{"formula": "tetragonal La₂YAl₃O₉", "sg": "No. 123", "case": "+1.5% biaxial strain in the (001) plane", "xc": "r2SCAN", "a [angstrom]": 3.809, "lattice parameter c [angstrom]": 11.14, "ρ [g/cm^3]": 6.077, "⟨dNN⟩ [angstrom]": 2.031, "shortest bond length from Y to its first coordination sphere [angstrom]": 2.613, "first-shell Y bond distance (max.) [angstrom]": 2.693}
{"formula": "Pb6S5Se", "sg": "P-3m1", "case": "+4.5% biaxial strain in the (0001) plane", "xc": "PBE", "remark": "doubtful: the gap is so narrow that the bands may be crossed or inverted", "computed Eg^dir [eV]": 0.538}
{"formula": "paraelectric LiNbO₃", "experiment": "LiNbO3 (R3c): formation enthalpy = -1338 kJ/mol", "xc": "PBEsol", "ΔHf [eV per atom]": -2.65}
{"formula": "trigonal ordered Cd₀.₅Zn₀.₅S", "sg": "No. 156", "case": "+4.5% biaxial strain in the (11-20) plane, other dimensions held", "xc": "LDA", "reciprocal of the direction-averaged inverse hole effective mass [m_e]": 0.413, "elastic strain energy [meV atom⁻¹]": 41.79, "mean in-plane normal stress in the tension-positive convention [GPa]": 6.273}
{"formula": "rhombohedral ordered Ga₀.₅In₁.₅O₃", "sg": "No. 146", "xc": "r2SCAN", "ρ [g/cm^3]": 7.082, "⟨dNN⟩ [angstrom]": 2.050, "a [angstrom]": 5.391, "lattice parameter c [angstrom]": 14.26, "average of the 6 shortest interatomic distances from the In site [angstrom]": 2.194}
{"formula": "TaSbO5", "sg": "P1", "case": "P1 order with 67% unlike pairs", "xc": "MACE-MPA-0 (machine-learned potential)", "bulk elastic modulus [GPa]": 182}
{"formula": "Mg5HgO6", "sg": "P2/m", "xc": "MACE-MPA-0 (machine-learned potential)", "bulk elastic modulus [GPa]": 139}
{"formula": "FeB-type YNi", "sg": "No. 62", "case": "-0.8% biaxial strain in the (001) plane", "xc": "PBE", "electronic DOS in a window of about ±0.2 eV centered on the Fermi energy [states/eV per atom]": 0.750}
{"formula": "Mg2STe", "sg": "P3m1", "case": "+1.2% biaxial strain in the (11-20) plane", "xc": "GW (G₀W₀@PBE)", "computed Eg^dir [eV]": 2.538}
{"formula": "monoclinic GePb₂O₆", "sg": "No. 5", "xc": "PBE", "mean atomic volume [Å3/atom]": 13.9}
{"formula": "CaPd2PAs", "sg": "P4mm", "xc": "SevenNet-l3i5 (machine-learned potential)", "bulk elastic modulus [GPa]": 99}
{"formula": "rhombohedral Al₂O₃", "sg": "No. 148", "case": "-4.5% biaxial strain in the (0001) plane", "experiment": "unstrained Al2O3 (R-3c): volume = 8.50 Å³/atom (diffraction)", "xc": "PBE", "mean atomic volume [Å3/atom]": 8.6}
{"formula": "trigonal ordered In₀.₂₅Ga₀.₇₅Te", "sg": "No. 156", "xc": "PET-OMAD-S+D3(BJ) (machine-learned potential)", "remark": "without LO-TO splitting", "highest Γ-point phonon frequency [cm⁻¹]": 283}
{"formula": "tetragonal CsLaIrO₄", "sg": "No. 107", "case": "on the lattice of RbLaIrO4", "xc": "PBEsol", "electronic DOS in a window of about ±0.2 eV centered on the Fermi energy [states/eV per atom]": 0.576}
{"formula": "β-Si3N4", "sg": "P63/m", "xc": "MACE-MPA-0+D3(BJ) (machine-learned potential)", "lowest q = 0 optical phonon frequency ν_opt (minus sign if imaginary) [cm⁻¹]": 173.4}
{"formula": "w-AlN", "case": "at 3 GPa", "experiment": "AlN (F-43m): highest zone-centre phonon = 646 cm⁻¹ (film, infrared spectroscopic ellipsometry)", "xc": "PBE", "remark": "without LO-TO splitting", "highest Γ-point phonon frequency [cm⁻¹]": 717}